Computed values

Q: What does GGA-PBEsol give for an intermetallic Co4Zn(101) slab (space group I4/m) (8.9 Å thick film)?
A: The WF is 4.3 eV.

Task: estimate the GGA-PBEsol result for the (11-20) surface of BaMgAsH (space group P3m1) (9.0 Å film).
Answer: IP 4.3 eV

Q: What does r2SCAN+SOC give for the niobium molybdenum silicide Nb5Mo5Si6 (space group P1)?
A: The density of states within about 0.4 eV of the Fermi energy is 0.547 states/eV per atom.

Q: What does HSE give for Fe substituting for Cu in YZrCu4Si4 (space group P4/mmm) (12.5% Fe) (remark: doubtful)?
A: The net magnetic moment of the simulation cell (spin only) is 2.05 Bohr magnetons.

Q: What does HSE give for the (110) surface of TiTa2Te4 (space group C2/m) (3.5 Å film)?
A: The maximum local spin moment is 1.531 Bohr magnetons.

Task: estimate the OFR2 result for titanium-site tantalum (site 2 of 3) in sodium titanium oxide Na2Ti6O13 (space group P-1) (1 out of 12).
Answer: net magnetic moment of the simulation cell (spin only) 1 Bohr magnetons and maximum local spin moment 0.193 Bohr magnetons

Task: estimate the HSE result for an intermetallic Sc2Pt2Ga(100) slab (space group Immm) (6.3 Å thick film).
Answer: WF 4.0 eV

Task: estimate the r2SCAN+SOC result for an intermetallic ScZrGa4(010) slab (space group Imm2) (13.1 Å thick film).
Answer: WF 4.4 eV

Q: What does HSE give for the (010) surface of Lu2Si2O7 (space group P21/c) (10.6 Å film)?
A: The computed direct gap E_g,dir is 5.669 eV.
In the lab, bulk Lu2Si2O7 (C2/m) shows an optical gap of 7.15 eV (10 K, exciton peak in synchrotron VUV luminescence excitation).

Q: What does rMS-RPBEl give for a neutral aluminum-on-copper antisite (next to 3 Al and 9 Cu) in intermetallic Ag3Cu2Al3 (space group P3m1) (pure-element reservoirs, 32-atom supercell) (remark: doubtful: it includes the strain energy of another functional's geometry)?
A: The formation energy is -0.3 eV.

Q: What does GGA-PBEsol give for intermetallic Co3Pd4Ni (space group P-6m2)?
A: The bulk modulus is 211 GPa.

Q: What does TM give for Ga2In6TeSe7 (space group Cm)?
A: The hole effective mass m_h* harmonically averaged over directions is 0.252 m_0.